ζ′-SnAu5, ε_biax = +1.6% in the (10-10) plane by r2SCAN meta-GGA => c lattice constant 14.67 Å, mass density 16.42 g/cc, mean nearest-neighbour distance 2.901 Å, shortest bond length from Au to its first coordination sphere 2.876 Å, longest Au–X distance (X = first-shell neighbor) 3.036 Å, out-of-plane strain normal to (10-10) -2.159 %; vs measured: unstrained SnAu5 (ζ', hcp, R32): density = 17.08 g/cm³; unstrained SnAu5 (R32): a = 5.092, c = 14.333 Å (diffraction)
trigonal VTaCN (P31m, no. 157), uniaxial strain ε = -1.5% along [11-20] by r2SCAN meta-GGA => c lattice constant 5.520 Å, mass density 10.71 g/cc, mean nearest-neighbour distance 2.127 Å, shortest bond length from V to its first coordination sphere 2.095 Å, longest V–X distance (X = first-shell neighbor) 2.141 Å, mean transverse strain ε_trans 0.332 %
trigonal MgGe2ZrO5 (P3m1, no. 156) by r²SCAN+rVV10 (remark: doubtful) => c lattice constant 15.27 Å
rhombohedral In3BiO6 (R3, no. 146), ε_biax = -1% in the (11-20) plane by DFT (PBEsol) => c lattice constant 14.59 Å, mass density 8.016 g/cc, mean nearest-neighbour distance 2.153 Å, shortest bond length from O to its first coordination sphere 2.111 Å, longest O–X distance (X = first-shell neighbor) 2.438 Å, out-of-plane strain normal to (11-20) 0.979 %
orthorhombic AlCuTe2 (Amm2, no. 38) by PBE+D3(BJ) (remark: doubtful) => c lattice constant 13.65 Å
hexagonal CoTi (P-6m2, no. 187) by DFT (PBEsol) (remark: doubtful) => c lattice constant 3.790 Å
hexagonal Pt2Ge (P6_3/mmc, no. 194), P = 20 GPa by r2SCAN meta-GGA (remark: doubtful) => c lattice constant 5.516 Å
tetragonal AgCsO (I4/mmm, no. 139), uniaxial strain ε = +1.5% along [100] by DFT (PBEsol) => c lattice constant 6.130 Å, mass density 5.373 g/cc, mean nearest-neighbour distance 2.345 Å, shortest bond length from Cs to its first coordination sphere 2.953 Å, longest Cs–X distance (X = first-shell neighbor) 3.075 Å, mean transverse strain ε_trans -0.441 %; vs measured: unstrained AgCsO (I4/mmm): a = 10.243, c = 6.168 Å (diffraction); unstrained AgCsO (KAgO type, I-4): density = 5.26 g/cm³ (X-ray density)
rhombohedral InB2P3 (R3, no. 146), ε_biax = -1% in the (11-20) plane by DFT (PBE) => c lattice constant 17.86 Å, mass density 3.979 g/cc, mean nearest-neighbour distance 2.071 Å, shortest bond length from P to its first coordination sphere 1.923 Å, longest P–X distance (X = first-shell neighbor) 2.362 Å, out-of-plane strain normal to (11-20) 0.554 %
rhombohedral CdCl2 (R-3m, no. 166), uniaxial strain ε = -1% along [11-20] by PBE+D3(BJ) => c lattice constant 17.52 Å, mass density 4.071 g/cc, mean nearest-neighbour distance 2.648 Å, shortest bond length from Cl to its first coordination sphere 2.648 Å, longest Cl–X distance (X = first-shell neighbor) 2.662 Å, mean transverse strain ε_trans 0.338 %; vs measured: unstrained CdCl2 (R-3m): a = 3.846, c = 17.479 Å, density = 4.047 g/cm³ (298 K, specific gravity)
tetragonal Co8MoNb2Ti (P-4m2, no. 115), ε_biax = -2% in the (100) plane by DFT (PBE) => c lattice constant 6.544 Å, mass density 9.157 g/cc, mean nearest-neighbour distance 2.441 Å, shortest bond length from Nb to its first coordination sphere 2.677 Å, longest Nb–X distance (X = first-shell neighbor) 2.912 Å, out-of-plane strain normal to (100) 1.575 %
rhombohedral AlInO3 (R32, no. 155), ε_biax = +2% in the (10-10) plane by DFT (PBEsol) => c lattice constant 13.86 Å, mass density 5.838 g/cc, mean nearest-neighbour distance 1.974 Å, shortest bond length from In to its first coordination sphere 2.075 Å, longest In–X distance (X = first-shell neighbor) 2.329 Å, out-of-plane strain normal to (10-10) -1.557 %
AuAlS2 (P4/mmm), -1% biaxial strain in the (010) plane by rev-vdW-DF2 => c lattice constant 5.065 Å, mass density 6.903 g/cc, mean nearest-neighbour distance 2.532 Å, shortest bond length from Au to its first coordination sphere 2.532 Å, longest Au–X distance (X = first-shell neighbor) 2.616 Å, out-of-plane strain normal to (010) 1.043 %
tetragonal NbNaO3 (P4/mbm, no. 127), ε_biax = -1% in the (100) plane by DFT (PBEsol) => c lattice constant 3.914 Å, mass density 4.656 g/cc, mean nearest-neighbour distance 2.068 Å, shortest bond length from Nb to its first coordination sphere 1.957 Å, longest Nb–X distance (X = first-shell neighbor) 1.978 Å, out-of-plane strain normal to (100) 0.597 %; vs measured: unstrained NbNaO3 (orthorhombic, Pbcm): density = 4.55 g/cm³; unstrained NbNaO3 (phase II, tetragonal, P4/mbm): a = 5.564, c = 3.943 Å (873 K)
orthorhombic MoWTe4 (Pmn2_1, no. 31), ε_biax = +1% in the (001) plane by PBE+D3(BJ) (remark: doubtful: the cells may differ in a second way, such as a distortion that only some of them made, so their differences needn't come from the stated change) => c lattice constant 13.26 Å, mass density 8.842 g/cc, out-of-plane strain normal to (001) -0.962 %
PbRuO4 (P-421m), -2% biaxial strain in the (100) plane by DFT (PBEsol) => c lattice constant 6.513 Å, mass density 8.449 g/cc, mean nearest-neighbour distance 1.965 Å, shortest bond length from Ru to its first coordination sphere 1.915 Å, longest Ru–X distance (X = first-shell neighbor) 1.988 Å, out-of-plane strain normal to (100) 2.586 %
hexagonal BN (P6_3/mmc, no. 194), ε_biax = +3.6% in the (0001) plane by rVV10 (remark: doubtful) => c lattice constant 6.726 Å; vs measured: unstrained BN (hexagonal, graphite type, P63/mmc): a = 2.51, c = 6.69 Å (298 K)
YSc2AlN4 (I-4m2), -0.75% uniaxial strain along [100] by DFT (PBE) => c lattice constant 8.990 Å, mass density 4.618 g/cc, mean nearest-neighbour distance 2.189 Å, shortest bond length from Y to its first coordination sphere 2.280 Å, longest Y–X distance (X = first-shell neighbor) 2.320 Å, mean transverse strain ε_trans 0.174 %
trigonal Ti2ZrN3 (P-3m1, no. 164), ε_biax = +1.5% in the (10-10) plane by DFT (PBEsol) => c lattice constant 7.603 Å, mass density 6.126 g/cc, mean nearest-neighbour distance 2.145 Å, shortest bond length from N to its first coordination sphere 2.124 Å, longest N–X distance (X = first-shell neighbor) 2.261 Å, out-of-plane strain normal to (10-10) -0.999 %
rhombohedral Hf2InSc2N5 (R-3m, no. 166), uniaxial strain ε = +1% along [11-20] by DFT (PBE) => c lattice constant 43.36 Å, mass density 7.944 g/cc, mean nearest-neighbour distance 2.267 Å, shortest bond length from Sc to its first coordination sphere 2.264 Å, longest Sc–X distance (X = first-shell neighbor) 2.287 Å, mean transverse strain ε_trans -0.196 %
tetragonal MgCaF4 (P4/mmm, no. 123), ε_biax = +2% in the (100) plane by DFT (PBE) => c lattice constant 5.423 Å, mass density 3.130 g/cc, mean nearest-neighbour distance 2.251 Å, shortest bond length from Mg to its first coordination sphere 2.214 Å, longest Mg–X distance (X = first-shell neighbor) 2.268 Å, out-of-plane strain normal to (100) -1.856 %
SiO2 (I-4m2), +1.5% biaxial strain in the (100) plane by DFT (PBEsol) => c lattice constant 12.36 Å, mass density 1.544 g/cc, mean nearest-neighbour distance 1.628 Å, shortest bond length from Si to its first coordination sphere 1.621 Å, longest Si–X distance (X = first-shell neighbor) 1.640 Å, out-of-plane strain normal to (100) -1.180 %; vs measured: unstrained SiO2 (hexagonal quartz-like): density = 2.65 g/cm³
trigonal InSc2N3 (P-3m1, no. 164), ε_biax = +2% in the (10-10) plane by r2SCAN meta-GGA => c lattice constant 15.96 Å, mass density 5.623 g/cc, mean nearest-neighbour distance 2.255 Å, shortest bond length from N to its first coordination sphere 2.238 Å, longest N–X distance (X = first-shell neighbor) 2.359 Å, out-of-plane strain normal to (10-10) -1.024 %
Ge7Si3 (R3m), -3% uniaxial strain along [11-20] by DFT (PBEsol) => c lattice constant 48.61 Å, mass density 4.584 g/cc, mean nearest-neighbour distance 2.393 Å, shortest bond length from Ge to its first coordination sphere 2.387 Å, longest Ge–X distance (X = first-shell neighbor) 2.453 Å, mean transverse strain ε_trans 0.598 %
rhombohedral Co3SeSn2Te (R3m, no. 160), ε_biax = -3% in the (10-10) plane by DFT (PBEsol) => c lattice constant 13.69 Å, mass density 8.998 g/cc, mean nearest-neighbour distance 2.379 Å, shortest bond length from Te to its first coordination sphere 2.387 Å, longest Te–X distance (X = first-shell neighbor) 2.390 Å, out-of-plane strain normal to (10-10) 2.785 %
HfWO5 (I4mm), at 3 GPa by DFT (PBE) => c lattice constant 9.527 Å, mass density 5.462 g/cc, mean nearest-neighbour distance 1.863 Å
tetragonal Zn3Ba2As2O2 (I4/mmm, no. 139), ε_biax = -1.5% in the (100) plane by DFT (PBEsol) => c lattice constant 19.23 Å, mass density 6.575 g/cc, mean nearest-neighbour distance 2.407 Å, shortest bond length from O to its first coordination sphere 2.044 Å, longest O–X distance (X = first-shell neighbor) 2.097 Å, out-of-plane strain normal to (100) 1.066 %; vs measured: unstrained Zn3Ba2As2O2 (I4/mmm): c = 19.713 Å
rhombohedral AgLi4Cl5 (R-3m, no. 166), uniaxial strain ε = +2% along [11-20] by DFT (PBE) => c lattice constant 45.85 Å, mass density 2.841 g/cc, mean nearest-neighbour distance 2.587 Å, shortest bond length from Li to its first coordination sphere 2.559 Å, longest Li–X distance (X = first-shell neighbor) 2.619 Å, mean transverse strain ε_trans -0.515 %
tetragonal NiCoFe (I4mm, no. 107), ε_biax = -1% in the (100) plane by DFT (PBE) => c lattice constant 10.72 Å, mass density 8.673 g/cc, mean nearest-neighbour distance 2.465 Å, shortest bond length from Fe to its first coordination sphere 2.465 Å, longest Fe–X distance (X = first-shell neighbor) 2.528 Å, out-of-plane strain normal to (100) 0.937 %
trigonal AlGaN2 (P3m1, no. 156), ε_biax = -2.4% in the (10-10) plane by DFT (PBE) => c lattice constant 15.06 Å, mass density 4.771 g/cc, mean nearest-neighbour distance 1.901 Å, shortest bond length from Al to its first coordination sphere 1.881 Å, longest Al–X distance (X = first-shell neighbor) 1.916 Å, out-of-plane strain normal to (10-10) 1.526 %
rhombohedral ZnMgO2 (R-3m, no. 166), uniaxial strain ε = +1% along [11-20] by DFT (PBEsol) => c lattice constant 29.29 Å, mass density 5.266 g/cc, mean nearest-neighbour distance 2.106 Å, shortest bond length from Zn to its first coordination sphere 2.123 Å, longest Zn–X distance (X = first-shell neighbor) 2.152 Å, mean transverse strain ε_trans -0.258 %
RbYCr2O6 (P4/mmm), -3.6% uniaxial strain along [100] by DFT (PBE) => c lattice constant 7.510 Å, mass density 5.583 g/cc, mean nearest-neighbour distance 2.045 Å, shortest bond length from O to its first coordination sphere 1.864 Å, longest O–X distance (X = first-shell neighbor) 1.996 Å, mean transverse strain ε_trans 1.238 %